First-principles data

crystal & symmetry & system & theory & remark & result & experiment \\
\hline
AgLu2AsSe2 & I-4m2 & - & r2SCAN meta-GGA & - & theoretical smallest direct gap 2.014 eV & - \\
SnGeO4 & I41md & - & DFT (PBEsol) & - & lowest optical phonon at the zone centre (negative if imaginary) 119.2 cm⁻¹; mean lattice thermal conductivity at 300 K 15.76 W/(m K); lattice thermal conductivity across the c axis at 300 K 12.65 W/(m K); lattice thermal conductivity along the c axis at 300 K 21.99 W/(m K); mean lattice thermal conductivity at 300 K with a single isotope of each element 16.19 W/(m K) & - \\
ZrNbN2 & Pmmn & - & r2SCAN meta-GGA & - & density of states within about 0.2 eV of the Fermi level 0.399 states/eV per atom & - \\
BaRh2P2 & I4/mmm & - & PET-OMAD-S (machine-learned potential) & - & bulk modulus 87 GPa & - \\
trigonal Al₇GaAs₈ & P3m1 & - & r²SCAN0 & - & theoretical band gap 2.97 eV & - \\
rhombohedral MgBa₂N₆C₆O₆ & R3̄ & - & LAK & doubtful: it includes the strain energy of another functional's geometry & formation energy -1.41 eV/atom & - \\
trigonal InLaGe₂ & P3̄m1 & - & r2SCAN meta-GGA & - & density of states within about 0.4 eV of the Fermi level 0.364 states/eV per atom; highest zone-centre vibration of the computed cell 194.6 cm⁻¹ & - \\
orthorhombic InCr₂B₂ & Cmmm & +1.5% uniaxial strain along [010] & AM05 & - & density of states within about 0.2 eV of the Fermi level 0.719 states/eV per atom & - \\
orthorhombic VTi₂Si₃ & Amm2 & - & HSE06 hybrid DFT & - & lowest optical phonon at the zone centre (negative if imaginary) 172.4 cm⁻¹ & - \\
Al3NPAs & Imm2 & - & WC & doubtful: it includes the strain energy of another functional's geometry & formation energy -0.58 eV/atom & - \\
tetragonal PbGeP₂ & I4̄2d & - & PET-OMAD-S (machine-learned potential) & - & formation energy 0.12 eV/atom & - \\
hexagonal AlZr₅C₂ & P6̄m2 & - & PET-OMAD-S (machine-learned potential) & - & volume 17.5 Å³/atom & - \\
LaNi3ZnAl & P2/m & - & MACE-MPA-0 (machine-learned potential) & - & formation energy -0.45 eV/atom & - \\
LaYPd4Al2 & P-6m2 & - & HISS & - & theoretical band gap 0.00 eV & - \\
full-Heusler Fe₂TiSi & - & - & BEEF-vdW & without LO-TO splitting & highest zone-center phonon 338 cm-1 & - \\
1T-NbTe2 & P-3m1 & +2.25% uniaxial strain along [11-20] & rVV10 & - & volume 28.2 Å³/atom & unstrained NbTe2 (C2/m): volume 26.20 Å³/atom (diffraction) \\
trigonal Mg₂Cd₄Se₅Te & P3m1 & at 0.5 GPa & DFT (PBEsol) & - & theoretical smallest direct gap 0.209 eV & - \\
hexagonal Cd₆SeS₅ & P6̄2m & - & r2SCAN meta-GGA & - & volume 21.0 Å³/atom & - \\
tetragonal RuIrLa₄Ca₄ & I4/mmm & - & r2SCAN meta-GGA & - & density 4.580 g/cm³; mean distance to the nearest neighbour 3.026 Å; lattice constant a 7.862 Å; lattice constant c 11.84 Å; mean distance from Ru to its 6 nearest neighbours 2.824 Å; mean distance from Ir to its 6 nearest neighbours 2.856 Å & - \\
RbCs2K2F5 & C2/m & - & DFT (PBEsol) & - & static dielectric constant 8.8 & - \\
trigonal NbNiTe & P3m1 & on the lattice of NiSbTe & BEEF-vdW & without LO-TO splitting & highest zone-center phonon 240 cm-1 & - \\
monoclinic Ga₂In₂AsP₂Sb & P2 & - & HISS & - & theoretical band gap 0.97 eV & - \\
monoclinic AlAu₂Cd & Cm & - & HISS+SOC & - & density of states within about 0.2 eV of the Fermi level 0.201 states/eV per atom; mean Fermi velocity 12.09 10⁵ m/s & - \\
monoclinic Cd₂BaC₃N₆ & C2/m & - & PET-MAD-S 1.6 (machine-learned potential) & - & shear modulus (Hill average) 16.98 GPa; Young's modulus (Hill average) 47.38 GPa; highest zone-centre vibration of the computed cell 2009 cm⁻¹; energy of mixing from CdCN2 and BaCN2 in the R-3m structure 29.38 meV/atom; Poisson's ratio (Hill average) 0.395; longitudinal speed of sound in a polycrystal 4.717 km/s & - \\